Calculated properties

crystal	space group	case	theory	remark	result	observed
ε-indium(II) selenide	-	phosphorus at the selenium position (site 1 of 2), 1 in 16	HSE06	-	calculated largest energy gap near the Fermi level 0.634 eV; calculated occupied-unoccupied gap 0.000 eV	undoped InSe (P-6m2): band gap 1.31 eV (4 K, near-band-edge photoluminescence peak)
KFeMo2O8 (potassium iron molybdenum oxide)	P-3, No. 147	-	DD-RSH-CAM	-	calculated largest energy gap near the Fermi level 5.878 eV; calculated occupied-unoccupied gap 5.878 eV; largest atomic spin magnetic moment 4.444 μ_B	-
stannite Cu2ZnGeTe4	-	-	revPBE0	doubtful	calculated largest energy gap near the Fermi level 1.042 eV	-
B-niobia	-	-	r²SCANh	-	calculated largest energy gap near the Fermi level 3.909 eV; calculated occupied-unoccupied gap 3.909 eV	Nb2O5 (amorphous): band gap 3.4 eV
SiO2	C2/m	-	mBJ	-	calculated largest energy gap near the Fermi level 8.442 eV; calculated occupied-unoccupied gap 8.442 eV	SiO2 (quartz, P3121): band gap 9.0 eV (approximate)
Cd2Zn2SSe3	R3m	As substituting for Se (next to 4 Zn), 1 in 12	HSE06	-	calculated largest energy gap near the Fermi level 1.461 eV; calculated occupied-unoccupied gap 0.000 eV	-
ordered Cd0.5Hg0.5S0.625Te0.375	Pm, No. 6	antimony at the cadmium position (site 1 of 4), 1 in 8	HSE06	-	calculated largest energy gap near the Fermi level 0.309 eV; calculated occupied-unoccupied gap 0.000 eV	-
AgHg2GaTe4 (silver mercury gallium telluride)	I-42m, No. 121	cadmium at the mercury position, 1 in 8	HSE06	-	calculated largest energy gap near the Fermi level 0.638 eV; calculated occupied-unoccupied gap 0.638 eV	-
ZnSnAsSb	Cc, No. 9	mercury at the zinc position, 1 in 8	HSE06	-	calculated largest energy gap near the Fermi level 0.299 eV; calculated occupied-unoccupied gap 0.299 eV	-
Ag2ZnSnS3Te	P1, No. 1	selenium at the sulfur position (site 2 of 2), 1 in 15	HSE06	-	calculated largest energy gap near the Fermi level 0.879 eV; calculated occupied-unoccupied gap 0.879 eV	-
bridgmanite (magnesium metasilicate)	Pnma, No. 62	tin at the silicon position, 12.5% Sn	r²SCAN	-	calculated largest energy gap near the Fermi level 5.816 eV; calculated occupied-unoccupied gap 5.816 eV	undoped MgSiO3 (enstatite, Pbca): band gap 8.8 eV (300 K, normal-incidence specular reflectance)
C2A	Ima2, No. 46	zinc at the aluminum position (6-fold site), 1 in 8	PBEsol	-	calculated largest energy gap near the Fermi level 3.730 eV; calculated occupied-unoccupied gap 0.000 eV	-
distrontium stannate	P42/ncm, No. 138	potassium at the strontium position, 1 in 8	GAM	-	calculated largest energy gap near the Fermi level 2.949 eV; calculated occupied-unoccupied gap 0.000 eV	undoped Sr2SnO4 (Cmce): optical gap 4.6 eV (roughly, at an unstated temperature, by optical absorption)
AgCd2GaSe4	Cm	-	HSE06	-	calculated largest energy gap near the Fermi level 0.670 eV; calculated occupied-unoccupied gap 0.670 eV	AgCd2GaSe4 (phase not stated): band gap 1.7 eV (293 K, approximate value)
MgCdZnO3	P2/m	neutral Zn vacancy (site 1 of 2), 24-atom cell	PBEsol	-	calculated largest energy gap near the Fermi level 0.882 eV; calculated occupied-unoccupied gap 0.000 eV	-
Cd2Zn4SeTe5	P3m1, No. 156	neutral vacant tellurium site (site 2 of 5), 36-atom cell	SCAN0	-	calculated largest energy gap near the Fermi level 2.050 eV; calculated occupied-unoccupied gap 2.050 eV	-
ordered Cd0.25Zn0.75Te	P-4m2, No. 115	-	r²SCAN+D4	-	calculated largest energy gap near the Fermi level 1.594 eV; calculated occupied-unoccupied gap 1.594 eV	-
Cs3As2Cl9	P-3m1, No. 164	neutral vacant cesium site (site 2 of 2), 28-atom cell	HSE06	-	calculated largest energy gap near the Fermi level 3.210 eV; calculated occupied-unoccupied gap 0.000 eV	-
BaYAgTe3 (barium yttrium silver telluride)	Cmcm, No. 63	-	HSE06	-	calculated largest energy gap near the Fermi level 1.399 eV; calculated occupied-unoccupied gap 1.399 eV	-
Ruddlesden-Popper K3Ni2F7	-	strontium at the potassium position (9-fold site), 1 in 6	DD-r²SCANH	not the ground state	calculated largest energy gap near the Fermi level 6.257 eV; calculated occupied-unoccupied gap 0.000 eV; net magnetic moment of the simulation cell (spin only) 7 μ_B; largest atomic spin magnetic moment 1.753 μ_B	-
delafossite silver indium oxide	-	-	optB88-vdW	-	calculated largest energy gap near the Fermi level 0.317 eV; calculated occupied-unoccupied gap 0.317 eV	band gap 1.92 eV (α, delafossite)
CeFe4B4 (cerium iron boride)	P42/n, No. 86	osmium at the iron position, 6.25% Os	r²SCANh	-	calculated largest energy gap near the Fermi level 0.648 eV; calculated occupied-unoccupied gap 0.648 eV	-
4H-SnS2	P63mc	Be substituting for Sn, 1 in 8	DD-RSH-CAM	-	calculated largest energy gap near the Fermi level 2.334 eV; calculated occupied-unoccupied gap 2.334 eV	undoped SnS2 (4-layer polytype, P63mc): band gap 2.22 eV (optical absorption)
K3Na3Pt3SbTe5	Cm, No. 8	middle pair	HISS	-	calculated largest energy gap near the Fermi level 0.850 eV; calculated occupied-unoccupied gap 0.850 eV; net magnetic moment of the simulation cell (spin only) 2 μ_B; largest atomic spin magnetic moment 0.289 μ_B	-
fergusonite lanthanum orthoniobate	C2/c, No. 15	sodium at the lanthanum position, 1 in 4	HSE12s	-	calculated largest energy gap near the Fermi level 3.937 eV; calculated occupied-unoccupied gap 0.147 eV; net magnetic moment of the simulation cell (spin only) 2 μ_B; largest atomic spin magnetic moment 0.508 μ_B	LaNbO4 (C2/c): optical gap 4.35 eV (from a fit that allows for excitons, at an unstated temperature, by diffuse reflectance, on a powder)
KC (potassium carbide)	I41/acd, No. 142	phosphorus at the carbon position, 1 in 16	r²SCAN	-	calculated largest energy gap near the Fermi level 2.073 eV; calculated occupied-unoccupied gap 0.675 eV	-
TiSn2S2Se4	P-3m1	-	HSE06+D3(BJ)	-	calculated largest energy gap near the Fermi level 0.609 eV; calculated occupied-unoccupied gap 0.609 eV	-
In4P3As	Pmm2	neutral In vacancy (next to 2 As and 2 P), 32-atom cell	HSE06	-	calculated largest energy gap near the Fermi level 0.814 eV; calculated occupied-unoccupied gap 0.000 eV	-
BaH2At	Cm	neutral Ba vacancy (site 1 of 2), 32-atom cell	HSE06	doubtful: it relaxed to a cell whose proportions differ from the given one's by over 8%	calculated largest energy gap near the Fermi level 4.030 eV; calculated occupied-unoccupied gap 0.000 eV	-
NaCl-type tin monotelluride	-	-	HSE06	-	calculated largest energy gap near the Fermi level 0.259 eV; calculated occupied-unoccupied gap 0.259 eV	band gap 0.18 eV (rock salt)
ordered LiIn0.5Al0.5Se2	I-42m, No. 121	-	PBEsol	-	calculated largest energy gap near the Fermi level 1.527 eV; calculated occupied-unoccupied gap 1.527 eV	-
ordered Sc0.25Ga0.125Al0.625N	Cm, No. 8	-	revPBE0	-	calculated largest energy gap near the Fermi level 5.514 eV; calculated occupied-unoccupied gap 5.514 eV	-